Simulation summary

| crystal | symmetry | case | observed | functional | remark | result |
|---|---|---|---|---|---|---|
| SrCu$_{12}$ | C2/m | - | - | HSE06 | - | DOS near E$_{F}$ (about ±0.4 eV) 0.250 states/eV per atom |
| HfSiO4 | I41/amd | - | volume 10.73 Å³/atom (diffraction) | SevenNet-l3i5 (machine-learned potential) | - | V/N 11 Å³/atom |
| CaSi3 | I4/mmm | Mg substituting for Ca (17-fold site), 1 in 16 | - | PBEsol | - | substitution energy E$_{sub}$ 1.7 eV |
| Y2Ag2SeSTe2 | Cm | - | - | r2SCAN | - | ΔE$_{mix}$ vs. R-3m YAgSeTe and R-3m YAgSTe 8.716 meV/atom |
| gamma-titanium monoaluminide | - | - | - | LDA | - | DOS near E$_{F}$ (about ±0.4 eV) 0.898 states/eV per atom |
| Mg$_{3}$Nb$_{6}$O$_{11}$ | P-3m1 | Li-for-Mg substitution (4-fold site), 1 in 9 | - | HSE06 | - | calculated energy gap between occupied and unoccupied states 0.000 eV |
| Mg$_{2}$InBi(100) | Pmmn | 8.0 Å film | - | PBEsol | doubtful: the k-mesh, or the interpolation on it, may be too coarse | work function Φ 3.7 eV |
| hematite (iron sesquioxide) | - | (11-20) slab, 9.4 Å film | Fe2O3 (hematite, R-3c): band gap 2.1 eV (n-type) | HSE06 | - | calculated bandgap energy 0.4 eV |
| Na$_{2}$MnSiSe$_{4}$ | P-4 | neutral Mn-site vacancy (site 2 of 2), 32-atom cell | - | HSE06 | - | calculated largest gap near E$_{F}$ 2.300 eV; calculated energy gap between occupied and unoccupied states 0.611 eV; M$_{tot}$ per cell 5 μB; highest spin moment of any atom 4.559 μB |
| V2CAs2 | R-3m | - | - | r2SCAN+D3(BJ) | - | V/N 15 Å³/atom |
| Zr$_{6}$AlO | R-3 | - | - | LDA | - | DOS near E$_{F}$ (about ±0.4 eV) 0.942 states/eV per atom |
| MoPd$_{2}$(11-20) | R-3m | 11.0 Å film | - | PBEsol | - | surface energy per unit area 2.1 J/m^2 |
| PtZn3 | I4/mmm | (100) surface, 9.5 Å film | - | HSE06 | doubtful | DOS near E$_{F}$ (about ±0.2 eV) 0.198 states/eV per atom |
| Au4Ag7 | P-6m2 | Pt substituting for Au (11-fold site), 1 in 16 | - | MS-B86bl | - | DOS near E$_{F}$ (about ±0.4 eV) 0.284 states/eV per atom |
| Ru5GeSi4 | P4/mmm | (110) surface, 8.3 Å film | - | PBEsol | - | surface energy per unit area 1.9 J/m^2 |
| Mo$_{3}$S$_{2}$Se$_{4}$ | - | As-for-S substitution (site 2 of 2) in a sheet, 25% As | - | r2SCAN+rVV10 | - | calculated largest gap near E$_{F}$ 1.534 eV; calculated energy gap between occupied and unoccupied states 0.000 eV |
| SrCu$_{4}$Sn$_{2}$(101) | I4/mcm | 14.0 Å film | - | SOGGA | - | DOS near E$_{F}$ (about ±0.2 eV) 0.364 states/eV per atom |
| Ti$_{4}$C$_{3}$O | Cmmm | neutral C-site vacancy (site 2 of 2), 32-atom cell | - | r2SCAN | - | mean radial displacement of the defect's first coordination shell (positive outward) 0.094 Å; maximum change in position of a host atom 0.113 Å |
| La$_{3}$LuO$_{4}$Bi$_{4}$S$_{8}$ | I4mm | - | - | rev-vdW-DF2 | - | ΔE$_{mix}$ vs. P4/nmm LuOBiS$_{2}$ and P4/nmm LaOBiS$_{2}$ 4.203 meV/atom |
| CaYRh$_{2}$(110) | P4/mmm | 9.5 Å film | - | PET-OMat-S (machine-learned potential) | - | surface energy per unit area 1.1 J/m^2 |
| BaGeAsP | I2$_{1}$2$_{1}$2$_{1}$ | - | - | SOGGA11 | - | bulk modulus B$_{0}$ 41 GPa |
| Ag2Ga2S3Te | C2 | Br substituting for S (site 1 of 2), 1 in 12 | - | PBEsol | - | substitution energy E$_{sub}$ 1.1 eV |
| HfSn$_{4}$S$_{9}$Se | - | neutral Se-on-S antisite defect (site 3 of 9) in a sheet, 30-atom cell | - | optB88-vdW | - | ionization energy 6.4 eV |
| Zr$_{5}$TaZn$_{4}$(110) | P4/mmm | 7.1 Å film | - | PBEsol | - | work function Φ 4.2 eV |
| BaSO4 | Pnma | - | formation enthalpy -1473 kJ/mol (barite, 298 K) | OFR2 | doubtful: it includes the strain energy of another functional's geometry | heat of formation -2.3 eV atom⁻¹ |
| Zn2In2S5 | R3m | Ga substituting for Zn (site 1 of 2), 1 in 8 | - | r2SCAN+D3(BJ) | doubtful: the moment doesn't fit the electron count, so bands are partly filled on this k-mesh | M$_{tot}$ per cell 0.556 μB; highest spin moment of any atom 0.093 μB |
| Ta5Ru | - | (010) film, about 14 Å thick ({110} on the underlying cubic axes), with Hf for the outermost Ta | - | r2SCAN | - | work function Φ 4.7 eV |
| GeSi2C3 | Cm | Sb substituting for Si (3-fold site), 1 in 12 | - | HSE06 | doubtful: it includes the strain energy of another functional's geometry | substitution energy E$_{sub}$ 3.8 eV |
| AgAuCu$_{2}$F$_{12}$ | C2 | - | - | vdW-DF2 | - | total magnetic moment per atom 0.0 μB/atom |
| Pb$_{2}$STe(001) | C2/m | 14.3 Å film | - | HSE06 | - | calculated direct gap E$_{g}$,dir 0.966 eV |
| Mg$_{9}$In$_{4}$ | I4/m | neutral Mg-site vacancy (site 1 of 3), 39-atom cell | - | HSE06 | - | DOS near E$_{F}$ (about ±0.4 eV) 0.349 states/eV per atom |
| NaCaIrH6 | F-43m | neutral Ir vacancy, 72-atom cell, from the pure elements | - | r2SCAN | - | E$_{form}$ 9.4 eV |